Simulation summary

Ca₂Bi₂O₇ [Imma, #74] was studied in DFT-r2SCAN, where its bulk modulus equals 121 GPa.
Ag7Zr6F31 [R-3] was studied in DFT-r2SCAN, where its bulk modulus equals 88 GPa.
Within DFT-r2SCAN, LaCo₂AsN [Cmcm, #63] (remark: In frozen waves, with the same functional and other k-points, the mode nearest to the one at 474 cm⁻¹ lies at 494, so that frequency is doubtful) is found to have a bulk modulus of 138 GPa.
Rb₂NaNiF₆ [I4/mmm, #139] was studied in r²SCAN+U, where its bulk modulus equals 49 GPa.
Ba₃GeO₅ [R3m, #160] was studied in DFT-r2SCAN, where its bulk modulus equals 73 GPa.
Within DFT-r2SCAN, RbSc(SO4)2 [P-3m1] is found to have a bulk modulus of 25 GPa.
Within DFT-r2SCAN, W2B [I4/mcm] is found to have a bulk modulus of 347 GPa.
BaTi₂O₅ [C2/m, #12] was studied in DFT-r2SCAN, where its bulk modulus equals 133 GPa.
Within DFT-r2SCAN, ThAu₂Ge₂ [I4/mmm, #139] is found to have a bulk modulus of 118 GPa.
NbV₃O₁₀ [P4̄m2, #115] was studied in r²SCAN+rVV10, where its bulk modulus equals 46 GPa.
As measured, In2Se3 (beta' (monoclinic, layered), C2/m) has a bulk modulus of 41.7 GPa (powder, synchrotron XRD in diamond anvil cell). In₂Se₃ [P3̄m1, #164] was studied in r²SCAN+rVV10, where its bulk modulus equals 30 GPa.
Experiment gives SnTe (cubic, Fm-3m) a bulk modulus of 44.7 GPa (single crystal, 150 K, from single-crystal elastic constants). Within r²SCAN+rVV10, CsCl-type SnTe is found to have a bulk modulus of 46 GPa.